Computed values

DFT (PBEsol) predicts that Hf₃Pb₂CaO₉ [Cmmm, orthorhombic] (at 1.5 GPa) has a volume of 13.6 Å3/atom.
DFT (PBEsol) gives Fe₂NiSe₄ [C2/m, monoclinic] (-0.75% biaxial strain in the (001) plane) a volume of 15.4 Å3/atom.
PET-OMat-S (machine-learned potential) gives Nb3VRh4 [I4/mmm] a volume of 15.5 Å3/atom.
MACE-MPA-0 (machine-learned potential) predicts that AgNi₃Al₄ [P-4m2, tetragonal] has a volume of 13.5 Å3/atom.
HSE06+D3(BJ) gives C₁₂H₁₂N₂Te₂ [P-1, triclinic] (at 2 GPa) (remark: doubtful: the cell isn't fully relaxed) a volume of 9.9 Å3/atom. In experiments on C12H12N2Te2 (P-1) at ambient pressure, the volume is 11.63 Å³/atom (93 K, diffraction).
HSE06 hybrid DFT predicts that Ca₃SiO [Pnma, orthorhombic] (at 3 GPa) has a volume of 20.0 Å3/atom. In the lab, Ca3SiO (Pnma) at ambient pressure shows a volume of 20.98 Å³/atom (diffraction).
DFT (PBEsol) gives Hf₂CBi [P6₃/mmc, hexagonal] a volume of 17.7 Å3/atom.
HSE06 hybrid DFT gives RaPtCl6 [R-3m] (-0.75% biaxial strain in the (0001) plane) a volume of 27.3 Å3/atom.
EAM (force field) gives Pt₇Co [I4/mmm, tetragonal] a volume of 14.5 Å3/atom.
r2SCAN meta-GGA predicts that α-Mg₂P₂O₇ has a volume of 10.9 Å3/atom. When it is measured, the volume is 10.82 Å³/atom (296 K, diffraction).
DFT (PBEsol) gives Ge₂SnSeTe₂ [Immm, orthorhombic] a volume of 25.9 Å3/atom.
PET-OMAD-S+D3(BJ) (machine-learned potential) gives C₁₈H₁₀S₄ [P-1, triclinic] (at 4 GPa) a volume of 9.5 Å3/atom.